1. Cu2SrTe2 (P-3m1, trigonal): PBEsol (remark: doubtful) m_e* 0.18 m_e
2. Lu2MgSiO6 (I4/m, tetragonal): HSE06+BSE n at 589 nm including e–h interaction 2.084
3. SnHgCuNaS4 (I-4, tetragonal), with the lattice vectors of AgCuHgSnS4: HSE06 calculated E_g (direct) 1.377 eV
4. HgLi2SiS2Se2 (C2, monoclinic): PET-OMAD-S+D3(BJ) (machine-learned potential) formation energy per atom -0.83 eV per atom
5. LaH2I (R-3m, rhombohedral), +1.5% shear, axes [11-20] and [1-100]: TASK calculated E_gap 3.34 eV
6. LaBa2AsO6 (Fm-3m, cubic): SOGGA average volume per atom 14.6 Å³ per atom
7. Cu2PdCoN (P4/mmm, tetragonal), under biaxial strain of -3% in the (001) plane: r²SCAN a-axis length 3.795 Å, cell length c 3.805 Å, calculated density 9.285 g/cc, mean nearest-neighbor separation 2.056 Å, d_min(N–first shell) 1.898 Å, longest N bond length in the first coordination shell 1.902 Å
8. AgW4 (I4/mmm, tetragonal): LDA mean density of states in a window of roughly ±0.2 eV centred on E_F 0.889 states/eV per atom
9. Ni2AgAl3 (P4/mmm): PET-OMat-S (machine-learned potential) elastic modulus C44 68.95 GPa, Poisson's ratio (Voigt–Reuss–Hill average) 0.324, polycrystalline longitudinal sound velocity 5.650 km/s, polycrystalline transverse sound velocity 2.886 km/s, Debye temperature derived from elastic moduli 404.4 K
10. MoAs2 (C2/m, monoclinic), initial structure: C2: PBEsol K_0 156 GPa
11. BiLaSc2O6 (Cc, monoclinic): MACE-MPA-0 (machine-learned potential) average volume per atom 14.2 Å³ per atom
12. NaNO2 (C2, monoclinic): HSE06 (remark: doubtful: it relaxed to a cell whose proportions differ from the given one's by over 8%) calculated E_g (direct) 4.313 eV [experimental value: NaNO2 (Imm2): optical gap = 3.22 eV (77 K, optical absorption onset)]
13. RhPdSc2 (P4/mmm, tetragonal): HSE06 (remark: without LO-TO splitting) highest optical phonon frequency at Γ 291 1/cm
14. In3GaPSb3 (Pm): PET-OMat-S (machine-learned potential) formation energy per atom -0.11 eV per atom
15. HfO2 (Pca21), at 2.5 GPa: PBEsol average volume per atom 10.8 Å³ per atom [experimental value: HfO2 (P21/c) at ambient pressure: volume = 11.53 Å³/atom (diffraction)]
16. Cd4ZnS3Te2 (R3m): r²SCAN average volume per atom 27.8 Å³ per atom